Calculated properties

Co2Ni7H (space group No. 162) was studied in r2SCAN meta-GGA, where its density equals 9.06 g/cm³, its cohesive energy equals 4.42 eV/atom and its states at Fermi level equals 0.992 per eV per atom.
Cr2RuGe (space group No. 216) was studied in r2SCAN meta-GGA, where its largest atomic moment equals 2.89 μB, its magnetisation equals 0.01 T, its size of the spin polarisation at Fermi level equals 91 % and its lead of parallel spins over the best other order equals -338 meV per magnetic atom.
Tl5SmTe4 (space group No. 2) was studied in r²SCAN+rVV10, where its shear modulus equals 16 GPa and its Young's modulus equals 41 GPa.
MoSb2O6 (space group No. 7) (treated as non-magnetic) was studied in r²SCANh, where its calculated least direct gap equals 2.80 eV and its density equals 5.64 g/cm³.
Rb4Sn9 (space group No. 107) was studied in r2SCAN meta-GGA, where its density equals 4.28 g/cm³ and its cohesive energy equals 2.74 eV/atom.
Within PBE force theorem, Ba2CrRuO6 (space group No. 166) (transition: Curie) is found to have a Curie-Weiss temperature by the force theorem of -666 K and a magnon bandwidth by the force theorem of 224 meV.
Within r²SCAN+D3, Ca(OH)Cl·H2O (space group No. 8) is found to have a density of 2.10 g/cm³ and an energy above competing phases of 23 meV/atom.
Within PBE with spin-orbit coupling, by independent particles and with the shift to HSE06's gap, where absorption reaches 1 per μm, AgAlTe2 (space group No. 122) (gap: HSE06, wavelength: 589, thickness: 500) is found to have a photon energy at which absorption reaches 1 per μm with spin-orbit coupling of 2.05 eV.
ThIr2Ge2 (space group P4/nmm) was studied in r2SCAN meta-GGA, where its density equals 13.78 g/cm³, its energy above competing phases equals -79 meV/atom, its cohesive energy equals 6.48 eV/atom and its states at Fermi level equals 0.55 per eV per atom.
Within r²SCAN+U+rVV10, VI3 (space group P-1) is found to have a largest atomic moment of 2.03 μB, a magnetisation of 0.17 T and a lead of parallel spins over the best other order of 1 meV per magnetic atom. As measured, VI3 (R-3) has a saturation moment per atom of 0.3 μB (magnetization).
Within PBE+U, Sr2Ca2Mn3O9 (space group No. 44) is found to have a largest atomic moment of 4.11 μB, a magnetisation of 0.00 T and a lead of parallel spins over the best other order of -67 meV per magnetic atom.
Cs2FeIF6 (space group No. 83) was studied in r²SCAN+U, where its largest atomic moment equals 4.05 μB, its magnetisation equals 0.00 T and its lead of parallel spins over the best other order equals -37 meV per magnetic atom.
Within DFT (PBE), W12P7 (space group P-6) is found to have a calculated band gap of 0.00 eV.
Within r²SCAN+rVV10, 15R-ZnS is found to have a shear modulus of 35 GPa and a Young's modulus of 92 GPa. In experiments on ZnS (phase not stated), the shear modulus is 31 GPa (polycrystal, 298 K) and the Young's modulus is 76 GPa.
Within r²SCAN+rVV10, Rb2K2Al3F13 (space group No. 10) is found to have a volume of 14.0 Å³ per atom.
Li3V2O5 (space group No. 2) was studied in r2SCAN meta-GGA, where its largest atomic moment equals 1.10 μB, its magnetisation equals 0.00 T and its lead of parallel spins over the best other order equals -3 meV per magnetic atom.